* L12 LaSn3 (space group Pm-3m): PET-OMat-S (machine-learned potential) heat of formation -0.58 eV/atom [lab value: formation enthalpy = -243 kJ/mol, or -0.629 eV per atom (give or take 0.021, by direct calorimetry)]
* AlBN2 (space group P3m1), ε = -3% along [11-20], all other strain components zero: GW (G₀W₀@PBE) calculated VBM–CBM gap 5.28 eV
* rock salt CGe (space group Fm-3m): r2SCAN+D3(BJ) V/N 10.1 Å^3/atom
* SiTiV (space group F-43m): DFT (LDA) density of states within about 0.2 eV of the Fermi energy 1.238 states/eV per atom, average electron speed at the Fermi level 2.809 10⁵ m/s, spin polarisation in the vicinity of the Fermi level -37.29 %, maximum local spin moment 1.904 Bohr magnetons
* AuAgHg2 (space group Fm-3m): DFT-PBE heat of formation 0.09 eV/atom
* Co2TaW2 (space group I4/mmm): DFT-PBE heat of formation 0.09 eV/atom
* Hf2GeSiO8 (space group I-4): SevenNet-0 (machine-learned potential) elastic stiffness c44 75.41 GPa, isotropic Poisson ratio (VRH) 0.323, longitudinal acoustic velocity (polycrystalline average) 6.613 km s⁻¹, aggregate shear-wave velocity VS 3.385 km s⁻¹, elastic-constant Debye temperature TD 520.7 K
* Au2MoO6Ti (space group P4/mmm): DFT-PBE V/N 12.1 Å^3/atom
* MnO6Sr2Ti (space group P4/mmm), biaxial ε∥ = -0.8%, (001) plane: DFT-PBEsol (remark: not the ground state) out-of-plane strain ε⊥ for the (001) orientation 0.493 %
* rock salt CTi (space group Fm-3m), under 4 GPa: DFT-PBEsol density of states within about 0.2 eV of the Fermi energy 0.151 states/eV per atom, average electron speed at the Fermi level 5.619 10⁵ m/s
* NbO6Pb2Sb (space group Amm2): DFT-PBEsol V/N 15.6 Å^3/atom
* sederholmite (NiSe): PET-OMat-S (machine-learned potential) lowest optical phonon frequency at Γ (imaginary shown as negative) 101.0 1/cm
* LuNbSe4 (space group P-6m2), (0001) in-plane biaxial strain of +1%, no out-of-plane cell relaxation: r2SCAN+D3(BJ) density of states within about 0.2 eV of the Fermi energy 1.103 states/eV per atom
* O8Sn3Zn2 (space group C2/m), under 3 GPa: DFT-PBEsol first-shell Sn bond distance (max.) 2.117 angstrom, ΔV/V0 -2.332 %
* CoFeNiPt (space group Pmm2), +1.6% [010] uniaxial strain: vdW-DF-C09 magnetic moment per atom 1.36 μB per atom [lab value: unstrained CoFeNiPt (alloy, Fm-3m): saturation moment per atom = 1.452 μB (50 K, isothermal magnetization)]
* PbS3Ti (space group Pm-3m), under 6 GPa: DFT-r2SCAN cell length a 4.661 angstrom, D_calc 5.760 g/cm3, mean NN distance 2.524 angstrom, minimum first-shell distance around Pb 3.296 angstrom, first-shell Pb bond distance (max.) 3.296 angstrom, ΔV/V0 -6.077 % [lab value: PbS3Ti (tetragonal) at ambient pressure: density = 5.74 g/cm³ (calculated from X-ray cell)]
* O4Sn3Zn (space group Cm): DFT-PBEsol (remark: doubtful) harmonic mean of the directional hole effective masses 3.661 mₑ
* AlLuS3 (space group C2/m): RPBE calculated VBM–CBM gap 1.83 eV
* ordered In0.5Al0.5P0.5As0.5 (space group R3m), biaxial ε∥ = +1%, (0001) plane: DFT-PBEsol cell length a 4.115 angstrom, length of lattice vector c 19.98 angstrom, D_calc 4.210 g/cm3, mean NN distance 2.478 angstrom, minimum first-shell distance around In 2.553 angstrom, first-shell In bond distance (max.) 2.578 angstrom
* ordered Cd0.25Hg0.75S0.25Te0.75 (space group Pmm2): PET-MAD-S 1.6 (machine-learned potential) V/N 32.9 Å^3/atom
* MgZnSiO4 (space group I212121): MACE-MPA-0 (machine-learned potential) Hill-averaged shear modulus GH 42.35 GPa, Young's modulus (Voigt–Reuss–Hill average) 112.9 GPa, isotropic Poisson ratio (VRH) 0.333, longitudinal acoustic velocity (polycrystalline average) 6.799 km s⁻¹, aggregate shear-wave velocity VS 3.404 km s⁻¹, elastic-constant Debye temperature TD 499.4 K
* BiGaNi3Zn3 (space group Amm2): DFT-PBEsol V/N 14.5 Å^3/atom
* C2HfSi (space group P6_3mc): LAK conduction-band effective mass 0.56 mₑ
* B3N2P (space group Imm2): GFN1-xTB (tight binding) incompressibility 272 GPa